DFT results

1. scandium aluminum nitride ScAlN2 (space group #123), ε_[110] = +3.6%, uniaxial: GGA-PBE volume per atom 10.4 Å^3/atom
2. Cd3SnTe4 (space group P4/mmm): GGA-PBE volume per atom 29.6 Å^3/atom
3. BAl2P2As (space group #119): LDA volume per atom 17.5 Å^3/atom
4. antifluorite Na2Te, ε_[001] = -2%, uniaxial: GGA-PBEsol volume per atom 31.5 Å^3/atom [measured: unstrained Na2Te (Fm-3m): volume 32.60 Å³/atom (diffraction)]
5. TiNb2CN2 (space group #187): r²SCAN volume per atom 10.7 Å^3/atom
6. Ba2Si (space group Pnma): GGA-PBEsol volume per atom 36.4 Å^3/atom
7. face-centered cubic K: r²SCAN volume per atom 76.8 Å^3/atom [measured: K (Im-3m): volume 75.62 Å³/atom (diffraction)]
8. Cu-Al compound CuAl4 (space group #139): EAM (force field) volume per atom 15.8 Å^3/atom
9. magnesium zinc telluride MgZn2Te3 (space group #156): LDA volume per atom 28.4 Å^3/atom
10. cadmium lead sulfide CdPbS2 (space group #115): GGA-PBEsol volume per atom 29.3 Å^3/atom
11. strontium mercury oxide SrHgO2 (space group #166): GGA-PBEsol volume per atom 20.1 Å^3/atom [measured: SrHgO2 (P3221): volume 20.14 Å³/atom (diffraction)]
12. marcasite FeS2 (space group #58), at 15 gigapascals: LDA volume per atom 11.9 Å^3/atom [measured: FeS2 (Pnnm) at ambient pressure: volume 13.61 Å³/atom (diffraction)]
13. B2 IrAl (space group #221), (001)-plane biaxial strain: -1.5%: PET-OMat-S (machine-learned potential) volume per atom 13.6 Å^3/atom
14. Mg3ZnF8 (space group Immm): PET-OMAD-S (machine-learned potential) volume per atom 11.2 Å^3/atom
15. rock-salt NaBr (space group Fm-3m), at 1.5 GPa: LDA volume per atom 23.2 Å^3/atom [measured: NaBr (Fm-3m) at ambient pressure: volume 26.64 Å³/atom (diffraction)]
16. zincite (ZnO): LDA+U volume per atom 11.5 Å^3/atom [measured: volume 11.80 Å³/atom (diffraction)]
17. B1 CdO: GGA-PBE volume per atom 13.7 Å^3/atom [measured: volume 12.94 Å³/atom (diffraction)]
18. 3C-Ag, (001)-plane biaxial strain: -1.5%: r²SCAN volume per atom 17.1 Å^3/atom [measured: unstrained Ag (Fm-3m): volume 17.05 Å³/atom (293 K, diffraction)]
19. Cu-Ir compound CuIr (space group #123): GGA-PBE volume per atom 13.4 Å^3/atom
20. K2MgZnF6 (space group Fm-3m): PET-OMAD-S (machine-learned potential) volume per atom 13.0 Å^3/atom
21. Pt (space group #225): EAM (force field) volume per atom 15.1 Å^3/atom [measured: volume 15.09 Å³/atom (diffraction)]
22. tantalum titanium carbide Ta3TiC2 (space group #156): r²SCAN volume per atom 13.6 Å^3/atom
23. rock salt TiN (space group #225): SCAN volume per atom 9.5 Å^3/atom [measured: volume 9.51 Å³/atom (diffraction)]
24. tantalum niobium carbide Ta3NbC4 (space group #139): rev-vdW-DF2 volume per atom 11.2 Å^3/atom